According to MACE-MPA-0 (machine-learned potential), Ba₂PdCu (R3m) has a cell volume per atom of 39 Å3/atom. At the rigid-ion Morse (force field) level, Sc₂ZnSnO₆ (R3) (ε_[0001] = -1%, uniaxial) shows a cell volume per atom of 11 Å3/atom. At the HSE03+SOC level, W₃Rh (Pm3̄n) shows a cell volume per atom of 15 Å3/atom. According to r²SCAN, Yb6NbO12 (R-3) (remark: doubtful: two programs disagree under PBEsol) has a cell volume per atom of 13 Å3/atom. At the HISS+SOC level, NaCdIrH₆ (F4̄3m) (external pressure of 5 GPa) shows a cell volume per atom of 9 Å3/atom. At the r²SCAN level, cadmium(II) oxide (CdO) (R3m) (ε_[0001] = +2%, uniaxial) shows a cell volume per atom of 16 Å3/atom. Experimentally, unstrained CdO (Fm-3m) has a volume of 12.95 Å³/atom (diffraction). According to SOGGA, MoNiSi (Imma) has a cell volume per atom of 12 Å3/atom. According to MS-B86bl, CaAu₅ (P6/mmm) has a cell volume per atom of 20 Å3/atom. At the r²SCAN level, titanium orthosilicate (TiSiO₄) (I4̄m2) shows a cell volume per atom of 10 Å3/atom. According to Stillinger-Weber (force field), Hg₂Zn₃Se₄Te (R3m) has a cell volume per atom of 26 Å3/atom. According to HSE12s, ZrRu₂Zn (P4/mmm) has a cell volume per atom of 15 Å3/atom. According to PBEsol+SOC, hafnon (hafnium orthosilicate) (ε_[001] = +1.5%, uniaxial) has a cell volume per atom of 11 Å3/atom. In experiments on unstrained HfSiO4 (I41/amd), the volume is 10.73 Å³/atom (diffraction). According to r²SCAN, Ni₄ZnAl₃ (P4/mmm) has a cell volume per atom of 12 Å3/atom. According to r²SCAN, Rb₂PdAs₂ (Cmcm) has a cell volume per atom of 31 Å3/atom. At the r²SCAN level, InAl₂P₂Sb (I4̄m2) (external pressure of 2 GPa) shows a cell volume per atom of 24 Å3/atom. According to r2SCAN-L, V₆N (P3̄1m) has a cell volume per atom of 12 Å3/atom. According to PET-OMat-S (machine-learned potential), Cd2Zn3S2Se3 (R3m) has a cell volume per atom of 25 Å3/atom. According to HSEsol, Hf₃Ni₆Zn₂Ga (Immm) has a cell volume per atom of 13 Å3/atom. At the r2SCAN+D3(BJ) level, HfPtSe₃Te (P3m1) ((0001) in-plane biaxial strain of -0.75%) shows a cell volume per atom of 25 Å3/atom. According to PBEsol, niobium monophosphide (NbP) (Cmcm) has a cell volume per atom of 15 Å3/atom. At the r²SCAN level, SrMnSn (P4/nmm) (remark: not the ground state) shows a cell volume per atom of 29 Å3/atom. As measured, SrMnSn (P4/nmm) has a volume of 27.89 Å³/atom (diffraction). At the r²SCAN level, FrAgCu₂Te₂ (C2/m) shows a cell volume per atom of 37 Å3/atom. According to r2SCAN+D3(BJ)-ATM, Tl2BaPtO4 (I-4m2) has a cell volume per atom of 17 Å3/atom. At the LDA level, Ag2CdSnS4 (Pm) shows a cell volume per atom of 23 Å3/atom.